Calculated properties

GaHSiSr (P3m1, trigonal) by PBE0 => lowest optical phonon at the zone centre (negative if imaginary) 126.7 cm⁻¹
MoWTiHf2N5 (Imm2) by MACE-MPA-0 (machine-learned potential) => lowest optical phonon at the zone centre (negative if imaginary) -117.3 cm⁻¹
C$_{2}$H$_{5}$N$_{7}$O$_{4}$ (P2$_{1}$/c, monoclinic) by r2SCAN+D3(BJ) => lowest optical phonon at the zone centre (negative if imaginary) 44.91 cm⁻¹
Ti2Al2C3 (C2/m) by MACE-MPA-0 (machine-learned potential) => lowest optical phonon at the zone centre (negative if imaginary) 110.9 cm⁻¹
Cu$_{2}$FeNi$_{8}$ (C2/m, monoclinic) by EAM (force field) => lowest optical phonon at the zone centre (negative if imaginary) 130.6 cm⁻¹
rock-salt BaS (Fm-3m), +1.6% biaxial strain in the (111) plane by PBEsol => lowest optical phonon at the zone centre (negative if imaginary) 138.3 cm⁻¹, mean electronic relative permittivity 4.964, long-wavelength refractive index (mean over directions) 2.228, birefringence (extraordinary less ordinary index) -0.014; vs observed: unstrained BaS (Fm-3m): refractive index = 2.155 (at 589 nm); unstrained BaS (rock-salt, Fm-3m): electronic permittivity = 4.64
Nb$_{2}$O$_{8}$VW (Cmmm, orthorhombic) by PBEsol (remark: not the ground state; doubtful) => lowest optical phonon at the zone centre (negative if imaginary) -84.97 cm⁻¹
Sr3MnO (Pm-3m) by PBEsol => lowest optical phonon at the zone centre (negative if imaginary) 83.29 cm⁻¹
CN$_{5}$Nb$_{3}$Ti$_{3}$ (P3m1, trigonal) by MACE-MPA-0 (machine-learned potential) => lowest optical phonon at the zone centre (negative if imaginary) 59.51 cm⁻¹
As$_{2}$MgO$_{8}$Sn (C2/m, monoclinic) by MACE-MPA-0+D3(BJ) (machine-learned potential) => lowest optical phonon at the zone centre (negative if imaginary) 127.5 cm⁻¹
BiK$_{2}$Mg$_{2}$Sb (P4mm, tetragonal) by PBEsol => lowest optical phonon at the zone centre (negative if imaginary) 64.86 cm⁻¹
FeIn$_{5}$Ru$_{4}$ (P4/mmm, tetragonal) by SevenNet-l3i5 (machine-learned potential) => lowest optical phonon at the zone centre (negative if imaginary) 39.45 cm⁻¹
L12 lanthanum tristannide (Pm$\bar{3}$m, cubic) by AM05 => lowest optical phonon at the zone centre (negative if imaginary) 58.56 cm⁻¹
CaBNO5 (P3121) by SevenNet-l3i5 (machine-learned potential) => lowest optical phonon at the zone centre (negative if imaginary) -92.57 cm⁻¹
Au2Ag6Sb (Immm) by PBEsol => lowest optical phonon at the zone centre (negative if imaginary) 54.03 cm⁻¹
AlGa$_{3}$In$_{2}$Zn$_{2}$ (Immm, orthorhombic) by SevenNet-l3i5 (machine-learned potential) => lowest optical phonon at the zone centre (negative if imaginary) -37.33 cm⁻¹